First-principles data

[HSE06] Os₂O₅ (space group No. 12): density of states within about 0.2 eV of the Fermi level = 0.152 states/eV per atom
[PBEsol] CoGe₂Al₆ (space group No. 189): elastic constant C33 = 179.3 GPa, elastic constant C44 = 52.55 GPa, Poisson's ratio (Hill average) = 0.233, longitudinal speed of sound in a polycrystal = 6.437 km/s, transverse speed of sound in a polycrystal = 3.796 km/s, elastic Debye temperature = 500.2 K
[r2SCAN] ordered Sn₀.₈Ge₀.₂Te (space group No. 79), +2.25% shear strain between [100] and [001]: mean distance to the nearest neighbour = 2.963 Å, shortest distance from Ge to its first shell of neighbours = 2.794 Å, longest distance from Ge to its first shell of neighbours = 3.287 Å
[PET-OMAD-S (machine-learned potential)] tungsten trisulfide (space group No. 204): lowest optical phonon at the zone centre (negative if imaginary) = 36.34 cm⁻¹
[HSE06] PtRhMnSc (space group No. 216): formation energy = -1.07 eV per atom
[vdW-DF3-opt2] scandium aluminate (space group No. 161): mean electron effective mass = 2.77 electron masses
[r2SCAN] Hf₄SnO₉ (space group No. 5): mean electron effective mass = 1.70 electron masses
[PBEsol] lutetium titanate (space group No. 12), +1.5% uniaxial strain along [001]: energy relative to the unstrained cell = 1.217 meV/atom, uniaxial stress, positive in tension = 1.869 GPa
[r2SCAN] B1 indium nitride, -1.5% uniaxial strain along [110] (remark: without LO-TO splitting): highest zone-center phonon frequency = 309 cm⁻¹ [measured: InN (F-43m): highest zone-centre phonon = 457 cm⁻¹ (film, Raman scattering)]
[EAM (force field)] AgPtW (space group No. 129), +2.4% biaxial strain in the (001) plane, other dimensions held: lowest optical phonon at the zone centre (negative if imaginary) = 37.28 cm⁻¹
[PBEsol] Sc4ZrO4 (space group I4/m), on the lattice of Sc4ZrN4: calculated band gap = 0.00 eV
[SevenNet-l3i5 (machine-learned potential)] Ti₅TaC₄Si₂ (space group No. 156): volume = 12.2 Å³ per atom
[mBEEF] MoWHfTa (space group No. 216): formation energy = -0.02 eV per atom
[r2SCAN] Ga2SbSe4 (space group I4/m), on the lattice of Ga2SbS4: mean distance to the nearest neighbour = 2.471 Å, mean distance from the Se site to its 2 nearest neighbours = 2.403 Å
[PBEsol] ordered Cs₀.₅Rb₀.₅AuO₂ (space group No. 38): bulk modulus = 30 GPa
[SevenNet-0 (machine-learned potential)] PtLaAs (space group No. 109), -1.5% biaxial strain in the (110) plane: volume = 22.8 Å³ per atom
[HSE06] CdZn3S3Se (space group R3m), +4.5% shear strain between [0001] and [11-20]: mean distance to the nearest neighbour = 2.386 Å, shortest distance from Se to its first shell of neighbours = 2.439 Å, longest distance from Se to its first shell of neighbours = 2.470 Å
[PET-OMat-S (machine-learned potential)] AlIrF₆ (space group No. 148): shear modulus (Hill average) = 37.82 GPa, Young's modulus (Hill average) = 86.72 GPa, elastic constant C11 = 83.97 GPa, elastic constant C12 = -9.51 GPa, elastic constant C13 = 37.69 GPa, elastic constant C33 = 101.0 GPa
[PBEsol] ScCoZn (space group Imma) (remark: without LO-TO splitting): highest zone-center phonon frequency = 326 cm⁻¹
[PBEsol] Zn₂BeSe₃ (space group No. 44) (remark: without LO-TO splitting): highest zone-center phonon frequency = 493 cm⁻¹ [measured: Zn2BeSe3 (alloy, F-43m): highest zone-centre phonon = 466 cm⁻¹ (Raman backscattering)]
[PBEsol] Ba2MgAu (space group P4/mmm): lowest optical phonon at the zone centre (negative if imaginary) = 52.41 cm⁻¹
[WC] zinc-blende SiGe (space group F-43m): volume = 21.3 Å³ per atom
[PBEsol] Al₂PdPtZr₂ (space group No. 187): resistivity at 300 K = 41.2 μΩ cm
[r2SCAN] Ga₄B₃As₇ (space group No. 160): volume = 18.8 Å³ per atom
[optB86b-vdW] Au₂RaI₆ (space group No. 139) (remark: doubtful: the cell's symmetry or starting geometry may have kept it from a lower structure): volume = 37.6 Å³ per atom
[TASK] yttrium nickel borocarbide (space group No. 139), +1.2% biaxial strain in the (100) plane: density of states within about 0.2 eV of the Fermi level = 0.486 states/eV per atom
[r2SCAN+rVV10] Zn₂PBr (space group No. 122): formation energy = -0.62 eV per atom
[HISS] Au₂Pd₈FeCr (space group No. 69) (remark: not the ground state): volume = 15.5 Å³ per atom
[r2SCAN] InCuAg₂ (space group No. 139): calculated band gap = 0.00 eV
[HSE06] SnAu₂Sb (space group No. 166), -0.75% biaxial strain in the (11-20) plane: calculated band gap = 0.00 eV
[M06-SX] zinc-blende mercury telluride: calculated band gap = 0.19 eV [measured: band gap = 0 eV (a semimetal, at an unstated temperature)]
[HSE06] lithium rubidium sulfate (space group No. 216): density = 2.739 g/cm³, mean distance to the nearest neighbour = 1.775 Å, lattice constant a = 7.703 Å, mean distance from the Rb site to its 16 nearest neighbours = 3.260 Å